Calculated properties

ZnPd$_{2}$RuSc$_{4}$ [R$\bar{3}$m, No. 166] by DFT-r2SCAN → E$_{f}$ -0.75 eV atom⁻¹
CClN [Pmmn, No. 59] by rVV10 → unit-cell parameter b 5.411 Å, unit-cell parameter c 5.629 Å, density 1.771 g/cc, mean NN distance 1.321 Å; vs expt.: a = 3.977, b = 5.684, c = 5.74 Å (diffraction, on the paper's own axes)
Ag$_{5}$Ti [Cmmm, No. 65] by DFT-PBEsol → net magnetic moment μ 0.17 μB per atom
Ca$_{2}$BaNP [P4/mmm, No. 123] by PET-OMAD-S (machine-learned potential) → cell volume per atom 24.0 Å^3/atom
V$_{2}$BaO$_{5}$ [C2/m, No. 12] by DFT-PBEsol (remark: doubtful) → E$_{f}$ -2.69 eV atom⁻¹
AlFe$_{2}$Ti [P4/mmm, No. 123], -2.25% isotropic strain within the (100) plane by PBEsol+SOC → net magnetic moment μ 0.14 μB per atom; vs expt.: unstrained AlFe2Ti (phase not stated): saturation moment per atom = 0.0275 μB (4.2 K)
HfZr3Pb2As2 [P3m1] by mBEEF → calculated band gap 0.00 eV
CrHfN [P4/nmm, No. 129] by DFT-HSE06 → calculated band gap 0.00 eV
Ni$_{2}$Cu$_{2}$LuLa [P$\bar{3}$m1, No. 164] by OFR2 → calculated band gap 0.00 eV
RuO$_{2}$ [P4$_{2}$/mnm, No. 136], +3% [110]/[001] shear strain by GFN1-xTB (tight binding) → E$_{strained}$ − E$_{unstrained}$ 2.186 meV per atom, shear stress τ 2.193 GPa
Sr$_{2}$Sb$_{2}$O$_{7}$ [Cmcm, No. 63] by MACE-MPA-0+D3(BJ) (machine-learned potential) → bulk modulus 120 GPa
Sc$_{5}$SeS$_{4}$ [Immm, No. 71] by DFT-PBEsol → E$_{f}$ -1.94 eV atom⁻¹
CoFeB$_{2}$ [Amm2, No. 38] by DFT (LDA) → electronic DOS in a window of about ±0.2 eV centered on the Fermi energy 0.733 states/eV per atom, ⟨v$_{F}$⟩ 1.899 10⁵ m/s, spin polarization near the Fermi level -23.66 %, max. atomic spin moment m$_{s}$ 0.676 Bohr magnetons
Cu$_{3}$NaTe$_{2}$ [R$\bar{3}$m, No. 166] by DFT-PBEsol (remark: doubtful: the gap is so narrow that the bands may be crossed or inverted) → calculated direct band gap 0.098 eV
Sn$_{5}$Ba$_{3}$ [Cmcm, No. 63], +3% isotropic strain within the (001) plane by rSCAN → calculated band gap 0.00 eV
CuNiNa$_{2}$As$_{2}$ [P$\bar{6}$m2, No. 187] by DFT-HSE06 → calculated band gap 0.00 eV
La$_{2}$HoO$_{4}$Cl [P4/mmm, No. 123] by Hartree-Fock → net magnetic moment μ 0.50 μB per atom
Ti$_{2}$WS$_{2}$Se$_{4}$ [P3m1, No. 156], -3% isotropic strain within the (0001) plane by GFN1-xTB (tight binding) (remark: doubtful: it relaxed to a cell whose proportions differ from the given one's by over 8%) → E$_{strained}$ − E$_{unstrained}$ 12.84 meV per atom, mean in-plane stress σ$_{∥}$ (positive = tensile) -4.109 GPa
AlB$_{2}$N$_{2}$P [P3m1, No. 156] by PET-MAD-S 1.6 (machine-learned potential) (remark: without LO-TO splitting) → ω$_{max}$(Γ) 996 cm-1
Ni$_{2}$Mo [P6/mmm, No. 191] by MACE-MPA-0 (machine-learned potential) (remark: without LO-TO splitting) → ω$_{max}$(Γ) 288 cm-1
PbCuSc [P$\bar{6}$2m, No. 189], +1.6% isotropic strain within the (10$\bar{1}$0) plane by PET-MAD-S 1.6 (machine-learned potential) → cell volume per atom 20.2 Å^3/atom
GaCr [P4/nmm, No. 129] by DFT-r2SCAN → density 7.815 g/cc, mean NN distance 2.511 Å, length of lattice vector a 3.028 Å, unit-cell parameter c 5.640 Å, average Ga-site bond length (14 nearest neighbors) 2.767 Å
MgHf$_{4}$C$_{2}$As [P$\bar{6}$m2, No. 187] by TASK → electronic DOS in a window of about ±0.2 eV centered on the Fermi energy 0.446 states/eV per atom
LaAgRb$_{2}$Cl$_{6}$ [Fm$\bar{3}$m, No. 225], +0.75% isotropic strain within the (110) plane by DFT-PBEsol → cell volume per atom 31.4 Å^3/atom